Computed values

The neutral point defect Mg_In in trigonal Mg₃La₃AuIn₂ in P31m (27-atom cell, from the pure elements) was studied in HSE06 hybrid DFT (remark: doubtful: it includes the strain energy of another functional's geometry), where its formation energy equals 1.49 eV. Within DFT (PBEsol), cubic Hf₄Ir₃RhCo₄Ga₄ in P-43m is found to have a volume of 14.4 Å³/atom. Within r2SCAN+rVV10, Ni substituting for Mn in Rb2NaMnF6 in I4/mmm (1 in 4) (remark: doubtful: the moment doesn't fit the electron count, so bands are partly filled on this k-mesh) is found to have a net spin moment of the cell of 13.13 μB and a largest spin moment on one atom of 3.262 μB. triclinic YFe₄P₁₀Se₂ in P1 (far pair) was studied in DFT-LDA (remark: doubtful: it includes the strain energy of another functional's geometry), where its interaction energy of the pair (negative for attraction) equals 0.844 eV. The neutral point defect V_Mo in tetragonal Be₁₂Mo in I4/mmm (52-atom cell, Mo-rich) was studied in r2SCAN meta-GGA, where its formation energy equals 3.59 eV. The point defect Co_Ge in trigonal Sc₃GeS₂ in P-3m1 (1 in 4) was studied in DFT (PBEsol), where its substitution energy equals 1.83 eV. Within HSE06 hybrid DFT, the point defect Hg_B (site 4 of 4) in monoclinic B₃Si in C2/m (1 in 48) (remark: doubtful: the cells may be in different spin or electronic states, so their differences needn't come from the stated change) is found to have a calculated widest gap near the Fermi level of 0.660 eV and a calculated gap between filled and empty levels of 0.000 eV. Experimentally, undoped B3Si (Imma) has a band gap of 2.0 eV (diffuse reflectance). Cu substituting for Ti in Heusler TiCo2Al in Fm-3m (12.5% Cu) was studied in HLE17 (remark: doubtful), where its density of states within about 0.4 eV of the Fermi level equals 0.503 states/eV per atom, its spin polarisation near the Fermi level equals 33.23 %, its net spin moment of the cell equals 9.581 μB and its largest spin moment on one atom equals 1.050 μB. Within DFT (PBEsol), the trigonal WTiSi₂C₄(11-20) surface in P3m1 (7.9 Å film) is found to have a work function of 4.33 eV. A (110) slab of CrAl (about 11 Å thick) was studied in PBEsol+DMFT, where its largest lasting moment of a d shell in the paramagnet equals 3.021 μB and its largest instantaneous moment of a d shell equals 3.408 μB. A vanadium substitutional on Cr in orthorhombic CrF₅ in Pbcm (1 in 4) was studied in HSE06 hybrid DFT (remark: doubtful), where its calculated widest gap near the Fermi level equals 2.979 eV. tetragonal FeCoNiGa in I-4m2 was studied in r2SCAN meta-GGA, where its density of states within about 0.4 eV of the Fermi level equals 0.479 states/eV per atom, its spin polarisation near the Fermi level equals -23.71 % and its largest spin moment on one atom equals 2.923 μB.